Mg3PdCu8 in No. 115, neutral vacant magnesium site (next to 12 Cu, 2 Mg and 2 Pd), 24-atom host supercell by DFT (PBEsol) -> average DOS within approximately ±0.4 eV of the Fermi level 0.348 states/eV per atom
GeSb2Se4 in R3m, sheet, 1 layer by rev-vdW-DF2 (remark: doubtful) -> ionization potential 5.1 eV
Sn2CGe in P63mc by DFT (PBEsol) -> incompressibility 72 GPa
GaAl2N3 in No. 36, neutral gallium on the aluminum site (site 2 of 2), 48-atom host supercell by DFT (r2SCAN) -> calculated maximum bandgap in the neighbourhood of the Fermi energy 3.845 eV, calculated energy separation between the highest filled and lowest empty states 3.845 eV; vs lab value: GaAl2N3 (alloy, P63mc): band gap = 4.87 eV (film, optical transmittance and reflectance)
6R-CaGe2 (11-20) in No. 166, t_film = 8.0 Å by hybrid DFT (HSE06) -> work function 3.6 eV
ZnIn2Se4 in No. 82, neutral indium on the zinc site, -1% biaxial (001) strain, 35-atom supercell, elemental reference states by DFT (PBE) (remark: doubtful: it includes the strain energy of another functional's geometry) -> formation enthalpy 1.3 eV
Fe3NiB2 in Fmm2, (110) surface, 3.6 Å film by DFT-LDA -> work function 4.6 eV
Sn3ZnO4 in No. 25 by DFT-LDA -> calculated band gap 0.5 eV
NiRu in No. 166 by DFT (PBE) -> lattice parameter a 2.619 angstrom, unit-cell edge length c 12.62 angstrom, ρ_calc 10.61 g/cc, avg. NN distance rNN 2.591 angstrom, smallest interatomic separation 2.591 angstrom
thortveitite-type In2Si2O7, neutral vacant oxygen site (site 1 of 3), 33-atom host supercell by DFT (PBEsol) -> calculated maximum bandgap in the neighbourhood of the Fermi energy 2.454 eV, calculated energy separation between the highest filled and lowest empty states 2.454 eV
AlH3 in Pnnm, neutral Cu interstitial, 48-atom cell, H-rich by DFT (PBEsol) (remark: doubtful: it includes the strain energy of another functional's geometry) -> formation enthalpy 2.1 eV
PbGe5 (001) in No. 12, t_film = 9.8 Å by RPBE+D3 (remark: doubtful: it includes the strain energy of another functional's geometry) -> surface energy per unit area 0.9 J/m²